Simulation summary

MnFePtCo in Pmmm, no. 47 (+0.5% biaxial strain parallel to (100)) was studied in DFT-PBE, where its mean atomic volume equals 13 Å³/atom. Within CHGNet 0.3.0 (machine-learned potential), Ba2TaIrO6 in P4/mmm, no. 123 (+3% biaxial strain parallel to (001)) is found to have a mean atomic volume of 15 Å³/atom. CaMgZn4As4 in P2/m, no. 10 (-1.2% biaxial strain parallel to (001)) was studied in LDA+U, where its mean atomic volume equals 18 Å³/atom. Within SevenNet-0 (machine-learned potential), BaSrTiPbO6 in Pmm2, no. 25 is found to have a mean atomic volume of 15 Å³/atom. In7N2P3As2 in Cm, no. 8 (-0.5% biaxial strain parallel to (010)) was studied in MACE-MPA-0+D3(BJ) (machine-learned potential), where its mean atomic volume equals 23 Å³/atom. As measured, Sb (R-3m) has a volume of 29.99 Å³/atom (78 K, diffraction). Within PBE+D3(BJ), bcc Sb is found to have a mean atomic volume of 26 Å³/atom. Within DFT-PBEsol, Be2Zn3S3Se2 in R3m, no. 160 (-2.25% biaxial strain parallel to (0001)) is found to have a mean atomic volume of 18 Å³/atom. Within MACE-MPA-0 (machine-learned potential), HfNbO4 in P-4m2, no. 115 is found to have a mean atomic volume of 11 Å³/atom. AsNbO4 in Cmmm, no. 65 was studied in MACE-MPA-0 (machine-learned potential), where its mean atomic volume equals 12 Å³/atom. PtPd2 in Fmmm, no. 69 was studied in WC, where its mean atomic volume equals 15 Å³/atom. Within DFT-PBE, Cd3F2Br4 in I4/mmm, no. 139 is found to have a mean atomic volume of 32 Å³/atom. MgPbPAs in R3m, no. 160 was studied in DFT-PBEsol, where its mean atomic volume equals 28 Å³/atom. As measured, unstrained CoFe (Pm-3m) has a volume of 11.66 Å³/atom (diffraction). CoFe in P-3m1, no. 164 (-0.5% biaxial strain parallel to (10-10)) was studied in EAM (force field), where its mean atomic volume equals 11 Å³/atom. Within MS2, Sn2GeTe3 in P-3m1, no. 164 (-1% biaxial strain parallel to (0001)) is found to have a mean atomic volume of 29 Å³/atom. Within PET-OMat-S (machine-learned potential), ordered Sn0.25Ge0.625Si0.125 in P3m1, no. 156 is found to have a mean atomic volume of 27 Å³/atom. Within vdW-DF-cx, CuPt-ordered In0.5Ga0.5As in R3m, no. 160 (uniaxial strain ∥ [0001]: +1.5%) is found to have a mean atomic volume of 27 Å³/atom. Within DFT (r2SCAN), NbCd in Pmma, no. 51 is found to have a mean atomic volume of 19 Å³/atom. Within EAM (force field), Fe3Co10Pt in P3m1, no. 156 (+2% biaxial strain parallel to (0001)) is found to have a mean atomic volume of 12 Å³/atom. Within revPBE+U, ordered Cd0.5Zn0.5Te in P3m1, no. 156 (at 1.5 GPa) is found to have a mean atomic volume of 32 Å³/atom. TiHfCN in R3m, no. 160 was studied in SevenNet-l3i5 (machine-learned potential), where its mean atomic volume equals 11 Å³/atom. BaTaIr6Si4 in P6/mmm, no. 191 was studied in PET-OMat-S (machine-learned potential), where its mean atomic volume equals 17 Å³/atom. MgAl in R-3m, no. 166 was studied in DFT-PBE, where its mean atomic volume equals 19 Å³/atom. As measured, MgAg3 (Pm-3m) has a volume of 17.34 Å³/atom (diffraction). Within PBE+D3(BJ), MgAg3 in P63/mmc, no. 194 is found to have a mean atomic volume of 17 Å³/atom. TaNbC2 in P-6 was studied in PET-MAD-S 1.6 (machine-learned potential), where its mean atomic volume equals 12 Å³/atom. GeZrO3 in I4/m, no. 87 (at 0.5 GPa) was studied in rev-vdW-DF2, where its mean atomic volume equals 16 Å³/atom. ZrNbN2 in P4/mmm, no. 123 (-2.4% biaxial strain parallel to (110)) was studied in DFT-PBE, where its mean atomic volume equals 11 Å³/atom. Within DFT-PBEsol, ordered In0.5Ga0.5 in C2/m, no. 12 is found to have a mean atomic volume of 22 Å³/atom. ordered Hg0.25Cd0.75S in Pm, no. 6 (at 4.5 GPa) was studied in DFT-PBEsol, where its mean atomic volume equals 23 Å³/atom. Within DFT-PBEsol, In2GaBN4 in P3m1, no. 156 is found to have a mean atomic volume of 12 Å³/atom. Measurements on HfO2 (P21/c) find a volume of 11.53 Å³/atom (diffraction). HfO2 in Pca21, no. 29 was studied in AM05, where its mean atomic volume equals 11 Å³/atom. Within PET-OMAD-S (machine-learned potential), ZnPbSSe in R3m is found to have a mean atomic volume of 22 Å³/atom. MnFeSi in P63/mmc, no. 194 was studied in MACE-MPA-0 (machine-learned potential), where its mean atomic volume equals 11 Å³/atom.